First-principles data

Formula & Space group & Case & Functional & Remark & Result & lab value \\
\hline
K$_3$TaNb$_2$O$_9$ & P4mm, no. 99 & - & PBE & - & calculated energy band gap 1.5 eV & - \\
YAl$_2$N$_3$ & Cmc2$_1$, no. 36 & - & HSE06@PBE & - & calculated minimum direct band gap 3.783 eV & - \\
NaSrIn3P4 & P-43m & - & PET-OMAD-S+D3(BJ) (machine-learned potential) & - & longitudinal sound speed in the polycrystalline material 4.162 km/s; transverse elastic wave velocity in the polycrystal 1.775 km/s; Debye temperature derived from elastic moduli 200.9 K & - \\
FeCoPtNi & Pmmm & -1% uniaxial strain along [010] & PET-OMat-S (machine-learned potential) & - & V/N 12 Å³/atom & - \\
Cu6PtGa & P4/mmm & - & PBE+rVV10L & doubtful: it includes the strain energy of another functional's geometry & ΔE$_f$ -0.1 eV atom⁻¹ & - \\
BaPt$_2$Te$_3$ & P4$_1$2$_1$2, no. 92 & - & PBE & - & V/N 34 Å³/atom & - \\
2H-LiNbS$_2$ & - & pressurized to 2 GPa & PBE & - & volume change -2.330 % & - \\
klockmannite cupric selenide & P6$_3$/mmc, no. 194 & -0.8% (0001) biaxial strain & PBEsol & - & calculated energy band gap 0.0 eV & - \\
ScAlN$_2$ & R$\bar{3}$m, no. 166 & - & r2SCAN & - & volumetric mass density 4.213 g cm⁻³; ⟨d$_{NN}$⟩ 2.127 angstrom; a-axis length 3.032 angstrom; unit-cell parameter c 29.69 angstrom; mean bond length between the Al site and its 6 nearest neighbours 2.089 angstrom & - \\
cubic tungstia & - & -0.75% (110) biaxial strain & SevenNet-0 (machine-learned potential) & - & V/N 14 Å³/atom & unstrained WO3 (P21/c): volume 13.22 Å³/atom (diffraction) \\
Sc$_3$InAl$_2$N$_6$ & Cm, no. 8 & +0.75% (001) biaxial strain & PBEsol & - & calculated minimum direct band gap 1.175 eV & - \\
zinc-blende FeN & F-43m & +1.6% uniaxial strain along [110] & r2SCAN & - & density of states within about 0.2 eV of the Fermi energy 0.543 states/eV per atom; Fermi velocity averaged over the Fermi surface 4.105 10⁵ m/s & - \\
K$_2$Fe$_2$ZnO$_4$ & C2/c, no. 15 & - & r2SCAN & - & max. atomic spin moment m$_s$ 3.480 μB & - \\
fluorite-type cobalt disilicide & Fm$\bar{3}$m, no. 225 & +2.4% (001) biaxial strain & r2SCAN & - & V/N 13 Å³/atom & unstrained CoSi2 (Fm-3m): volume 12.87 Å³/atom (diffraction) \\
MnPtAs & P4$_2$/mmc, no. 131 & - & revTPSS & - & magnetic moment 1.5 μB per atom & - \\
Hf$_8$Si$_7$Ge & C2/m, no. 12 & - & PET-MAD-S 1.6 (machine-learned potential) & doubtful: it relaxed to a cell whose proportions differ from the given one's by over 8% & ΔE$_f$ -0.5 eV atom⁻¹ & - \\